Simulation summary

Gd2Mo4O15 (P-1, no. 2) was studied in r²SCAN, where its cell volume per atom equals 15.2 Å³ per atom. Measurements on it find a volume of 15.09 Å³/atom (296 K, diffraction).

Within r²SCAN, CaMgAl4 (F-43m, no. 216) is found to have a magnetic moment of 0.00 Bohr magnetons per atom.

Within r2SCAN+rVV10, NaPdPS4 (I4/mcm, no. 140) is found to have a formation energy from the elements of -0.66 eV/atom.

Within HSE06, GdGaO3 (Pnma) is found to have a calculated minimum direct energy gap of 5.67 eV and a calculated band gap including spin-orbit coupling of 5.67 eV.

HgPb4 (I4/m, no. 87) was studied in r²SCAN, where its cell volume per atom equals 29.8 Å³ per atom.

Within r²SCAN, Cs4O (I4_1/amd, no. 141) is found to have a principal EFG component V_zz at O of 0.36 10²¹ V/m², a η_Q(O) of 0.01 and a ¹⁷O quadrupole coupling constant C_Q of 0.221 MHz.

Within r2SCAN, from the optical spectrum, TaNiAs (Pnma, no. 62) is found to have a free-carrier plasma frequency ω_p of 2.32 eV.

Within r²SCAN, a (1 0 0) slab of o-zirconium(IV) nitride is found to have an ionization potential of 5.69 eV.

Within r2SCAN+rVV10, a (10-12) slab of Mg2CdO3 (P-3m1, no. 164) is found to have an ionization potential of 5.28 eV.

Within r2SCAN+rVV10, cadmium diarsenide (CdAs2) (I4_122, no. 98) is found to have a phononic thermal conductivity κ_ph parallel to the crystallographic a axis at room temperature from the BTE at the r2SCAN level of 2.72 W/mK, a lattice contribution to the thermal conductivity along b at room temperature (Boltzmann transport, r2SCAN meta-GGA) of 2.72 W/mK, a phonon thermal conductivity along the c axis at room temperature from r2SCAN Boltzmann transport calculations of 5.51 W/mK, a phonon mean free path at 50% cumulative lattice thermal conductivity at room temperature (BTE, r2SCAN) of 62.6 nm, a direction-averaged phonon thermal conductivity of the isotopically pure crystal at room temperature from the Boltzmann transport equation with r2SCAN of 3.67 W/mK and a four-phonon contribution to the total scattering rate of heat-carrying phonons at room temperature (BTE, r2SCAN) of 11.4 %.

Within r²SCAN, iron cobaltite (Co2FeO4) (Imma, no. 74) is found to have a G-modulus of 71 GPa and a modulus of elasticity of 190 GPa.

Sc6FeTe2 (P-62m, no. 189) was studied in r2SCAN, with independent particles, where its k (film, λ = 248 nm) equals 1.95 and its thin-film refractive index (n) at λ = 248 nm equals 2.08.

NaPt2Se3 (P6_3mc, no. 186) was studied in HSE06, where its calculated minimum direct energy gap equals 1.70 eV.

Within Boltzmann equation in the hybrid HSE06, Cu2CdSiTeSe3 (Cm, no. 8) is found to have a κ_C/(κ_P + κ_C) at room temperature (phonon BTE, HSE06) of 3.47 %, a κ_L anisotropy (max/min) at room temperature from the HSE06 phonon BTE of 1.13, a HSE06 lattice thermal conductivity along the least conductive direction at room temperature of 2.86 W/mK, a HSE06 mean relative line width of the phonon modes at room temperature from the Peierls-Boltzmann equation of 3.44 % and a mean phonon thermal conductivity at room temperature from Boltzmann transport with the HSE06 hybrid functional of 3.09 W/mK.

Within Boltzmann equation in r2SCAN+U, BaTbCuO2(BO3) (P4bm, no. 100) (remark: without scattering by spins) is found to have a κ_lat anisotropy ratio (max/min) at room temperature from BTE calculations using r2SCAN with a Hubbard U correction of 2.32, a smallest principal value of the lattice thermal conductivity tensor at room temperature from the Boltzmann transport equation with r²SCAN+U of 1.86 W/mK and an average lattice thermal conductivity at room temperature (r2SCAN+U) of 3.51 W/mK.

Within r2SCAN+rVV10, a (1 0 -2) slab of Ta3Ni7 (P-1, no. 2) (no spin) is found to have a surface energy γ of 3.22 J/m^2.

chalcopyrite magnesium silicon arsenide was studied in DD-RSH-CAM with spin-orbit coupling, where its calculated E_gap equals 1.85 eV. Measurements on MgSiAs2 (I-42d) find a band gap of 1.83 eV.

Within r²SCAN, Fe13Co3 (P4/mmm) is found to have a formation energy from the elements of -0.10 eV/atom.

Ho6ZnS4 (Cmcm, no. 63) was studied in r2SCAN+rVV10 (remark: 4f moments left out), where its magnetic moment equals 0.00 Bohr magnetons per atom.

Within r²SCAN, Ca3GeN (Pm-3m) is found to have a maximum atomic magnetic moment μ_max of 0.30 μ_B, a saturation magnetization of 0.06 T, a modulus of the electron spin polarization P(E_F) of 45 % and an E(lowest non-FM order) − E(FM) of 8 meV per magnetic atom.

The (01-12) surface of Hf3O (R-3c) was studied in GGA-PBEsol, where its surface energy γ equals 2.26 J/m^2.

Within r²SCAN, a (4 0 1) slab of Ca4Cu (C2/m, no. 12) is found to have a surface energy γ of 0.51 J/m^2.

BeGeAs2 (I-42d) (temperature: 300, grain: 20, mass of: Be, mass: 65.4) was studied in Boltzmann equation in the hybrid HSE06, with Be's mass set to 65.4, where its average lattice thermal conductivity at room temperature for a grain size of 20 nm (BTE, HSE06, atomic mass of one element changed) equals 7.49 W/mK.

A (0 0 1) slab of CsSrP (P4/nmm, no. 129) was studied in r²SCAN, where its ionization potential equals 1.88 eV.

Within r2SCAN+rVV10, MgInAlSe4 (I-4) is found to have a cell volume per atom of 26.9 Å³ per atom.

Within r²SCAN, Y2MgZn3 (P-3m1) is found to have a formation energy from the elements of -0.36 eV/atom.

cerium scandium borate (CeSc3(BO3)4) (R32, no. 155) was studied in r²SCAN (remark: the magnetic order is undecided), where its maximum atomic magnetic moment μ_max equals 0.96 μ_B, its saturation magnetization equals 0.05 T and its E(lowest non-FM order) − E(FM) equals 0.0 meV per magnetic atom.

A (11-21) slab of YPdZn (P-62m, no. 189) was studied in r²SCAN, where its surface energy γ equals 1.17 J/m^2.

A (1 1 0) slab of Ga4SnSb2Se (I-42m, no. 121) was studied in r²SCAN, where its surface energy γ equals 0.53 J/m^2.

Within a photodiode's simulation (drift-diffusion, with HSE06's gap and AMSET on r2SCAN's bands), PbBiO2Cl (Cmcm) (remark: for evenly absorbed light, since the calculation absorbs none) is found to have a bandwidth (BW) as a photodiode of 2.86 GHz and a photocurrent density at saturation of 2557.7 A/cm².

Within r²SCAN, the (001) surface of ZrNbN (P4/nmm) is found to have a surface energy γ of 1.77 J/m^2.

Within r²SCAN, silver metagermanate (Ag2GeO3) (Cmc2_1, no. 36) is found to have a mass density of 6.36 g/cc, an energy above the lowest-energy combination of other phases of 55 meV/atom and a cohesive energy E_c of 3.96 eV/atom.